GGA-PBEsol gives Al3Ga3Sb4As2 (P3m1) a calculated band gap of 0.00 eV. rVV10 predicts that C7H7NO3S (No. 2) (under 4 GPa pressure) (remark: without LO-TO splitting) has a top optical phonon of 3200 cm-1. r²SCAN gives PbHg2Zn2Se5 (No. 160) a calculated band gap of 0.24 eV. r²SCAN gives beta-oxygen (O) (under biaxial strain of +2% in the (0001) plane, other dimensions fixed) a largest spin moment on one atom of 0.653 μB. r²SCAN predicts that Nb3GaC2 (No. 194) has a density of states within about 0.4 eV of the Fermi level of 0.303 states/eV per atom. PBEsol+SOC predicts that NiAs-type ScTe (P63/mmc) (-2.4% uniaxial strain along [11-20]) has a density of states within about 0.2 eV of the Fermi level of 0.845 states/eV per atom and a mean Fermi velocity of 2.955 10⁵ m/s. HSE06+D3(BJ) predicts that In5GaP6 (P3m1) has a calculated smallest direct gap of 1.275 eV. WC predicts that La4CoAg2 (C2/m) (at 8 GPa) has a calculated band gap of 0.00 eV. r2SCAN+rVV10 gives P4Se3 (tetraphosphorus triselenide) (No. 166) a density of 4.162 g/cm³, a mean distance to the nearest neighbour of 2.471 Å, a lattice constant a of 3.532 Å and a mean distance from the P site to its first shell of neighbours of 2.493 Å. rVV10 predicts that Sn2MnSe3S3 (No. 8) has a shear modulus (Hill average) of 17.36 GPa, a Young's modulus (Hill average) of 44.69 GPa, a largest spin moment on one atom of 2.964 μB and a Poisson's ratio (Hill average) of 0.287. HSE predicts that HfVS3Te (No. 156) ((0001) biaxial strain, ε = +3%) has a calculated band gap of 0.00 eV. GGA-PBEsol gives B1 aluminium nitride a volume of 8.3 Å³/atom. Measurements on AlN (P63mc) find a volume of 10.43 Å³/atom (diffraction).